DFT results

crystal	space group	system	method	remark	result	lab value
KInBr3	R-3	-	DFT (r2SCAN)	-	Debye temperature from elastic constants 117.7 K	-
As	Pm-3m	-	DFT-LDA	-	DOS within ~0.2 eV of EF 0.399 states/eV per atom; ⟨vF⟩ 16.75 10⁵ m/s	-
NbMnNiAl	F-43m	-	DFT (r2SCAN)	-	enthalpy of formation -0.22 eV/atom	-
zinc-blende indium phosphide	-	+4.5% [001]/[110] shear strain	hybrid DFT (HSE06)	-	electron effective mass 0.08 m_e	unstrained InP (F-43m): electron mass 0.077 m_e (conductivity)
ordered Sn0.5Ge0.5Se0.5Te0.5	R-3m	R-3m configuration, 12% heteroatomic pairs	DFT (PBEsol)	-	enthalpy of formation -0.25 eV/atom	-
Mn4OsGa	C2/m	-	DFT (PBEsol)	doubtful	cell volume per atom 12.1 Å^3/atom	-
EuAuBi	P63/mmc	-	OFR2	-	computed bandgap 0.00 eV	-
hexagonal Al4SiC4	-	at 4.5 gigapascals	r2SCAN-L	-	electron effective mass 0.34 m_e	-
K2NiF4-type Ca2SiO4	I4/mmm	at 8 GPa	PET-OMat-S+D3(BJ) (machine-learned potential)	-	cell volume per atom 10.2 Å^3/atom	Ca2SiO4 (P21/c) at ambient pressure: volume 14.02 Å³/atom (298 K, diffraction)
C4H20B4Cl2N2O6	P-1	at 3 gigapascals	r2SCAN+D3(BJ)	-	K0 33 GPa	-
MnNiP	P4/nmm	-	MACE-MPA-0 (machine-learned potential)	without LO-TO splitting	maximum zone-center phonon frequency (no LO-TO splitting) 385 1/cm	-
Pt3Ni3Cd2	Pmmm	nonmagnetic calculation	hybrid DFT (HSE06)	doubtful: it includes the strain energy of another functional's geometry	ΔE relative to the ferromagnetic (FM) start 534.0 meV per Ni atom	-
anti-rutile dititanium nitride	-	-	r2SCAN+rVV10	-	computed bandgap 0.00 eV	-
AgPd2Sn4	R-3m	-	DFT (r2SCAN)	doubtful	DOS within ~0.2 eV of EF 0.345 states/eV per atom	-
LiCd2GaSe4	I-4	-	hybrid DFT (HSE06)	-	computed Eg (direct) 2.238 eV; harmonic average of the effective mass of holes over crystal directions 0.395 m_e	-
UNi2P2	P4/nmm	-	LDA+SOC	-	DOS within ~0.2 eV of EF 1.502 states/eV per atom; maximum atom-resolved spin moment 1.260 μ_B; largest absolute orbital contribution to an atom's magnetic moment 2.101 μ_B	-